Calculated properties

Formula, Space group, System, Theory, Remark, Result, experiment
"1.15 µm of Al3GaAs3P, doped to 1e15 cm⁻³", -, -, VASP (PBE), -, breakdown voltage 49.1 V; electrons' ionisation threshold 2.72 eV, -
Cu2GeHfS4, "Cm, No. 8", "element: Cu, temperature: 600, vacancies: 0", "PET-MAD, by classical dynamics", -, "activation energy of Cu's diffusion in the perfect crystal, in dynamics under a universal potential 0.48 eV", -
CI2LiY2, "P-3m1, No. 164", "(0001) surface, alternate slab termination", r2SCAN, -, surface energy 0.5 J/m2, -
Cd3Zr, "Pm-3m, No. 221", -, PBE, -, volume 22 Å³/atom, Cd3Zr (P4/mmm): volume 20.99 Å³/atom (diffraction)
SrSiP2, I-42d, -, r2SCAN, -, volume 23 Å³/atom, -
tetragonal As2BaNi2, "I4/mmm, No. 139", "(001) surface, spin polarisation off", r2SCAN, -, work function 1.2 eV, -
Ca12MgO13, "R-3, No. 148", -, r²SCAN+rVV10, -, formation energy -3.2 eV/atom, -
Ac3SbSe3, C2, -, r²SCAN+rVV10, -, density 7.97 g/cm³; energy above competing phases -3 meV/atom; cohesive energy 5.34 eV/atom, -
Ca3Sn4S7, Imm2, -, r²SCAN+rVV10, -, volume 24 Å³/atom, -
V-phase Ni4Si7Ti4, -, (100) surface, r2SCAN, "on (100), with the saddle 0.25 eV below the gas", barrier to splitting gaseous H2 in r2SCAN 0.00 eV, -
FeB-type YNi, Pnma, "(110) surface, no spin", r2SCAN, -, surface energy 1.4 J/m2, -
"MoS2: monolayer MoS2 with 4 O added, structure 552b88", -, -, our DFT code (PBEsol), -, energy from the start 0.87 eV, -
BaN2Sn2, "P-3m1, No. 164", -, r²SCAN+rVV10, -, calculated least direct gap 0.98 eV, -
Ca2CuO2Cl, R-3m, -, "the study of doping limits (r²SCAN, against HSE06's band edges)", -, p-type doping limit above the valence-band top 0.20 eV; n-type doping limit below the conduction-band bottom 1.81 eV, -
barium zinc fluoride, "Cmc2_1, No. 36", -, r2SCAN, -, magnetic moment 0.0 μB/atom, -
Ra7Ba25O32, Pm-3m, -, HSE06, -, calculated band gap 3.1 eV, -
Na5(N3)Cl4, R-3m, -, r2SCAN, -, formation energy -1.4 eV/atom, -
AcPt, "Fm-3m, No. 225", (100) surface, PBE, -, surface energy 0.6 J/m2, -
"HfO2: polar orthorhombic HfO2 with 1 La and 1 Zr added, and 2 Hf and 1 O removed, in charge state −2, structure f9d074", -, -, our DFT code (PBEsol), -, energy from the start -0.37 eV, -
Ca2RuPd, Fm-3m, (331) surface, r²SCAN+rVV10, -, surface energy 1.0 J/m2, -
Zr2TlN, P63/mmc, -, r²SCAN+rVV10, -, magnetic moment 0.0 μB/atom, -
BBeIr6Sn5, "P-62m, No. 189", -, r2SCAN, -, density 13.58 g/cm³; energy above competing phases 77 meV/atom; cohesive energy 5.59 eV/atom; states at Fermi level 0.24 per eV per atom, -
CuNbTe2, "P6_3mc, No. 186", -, r²SCAN+rVV10, -, magnetic moment 0.0 μB/atom, -
cation-first junction between AlSb and underlying AlGa3Sb4 held at −0.6% strain, -, -, VASP (PBE), positive if it keeps its carrier in the second material, valence band offset 0.256 eV; conduction band offset 0.492 eV, -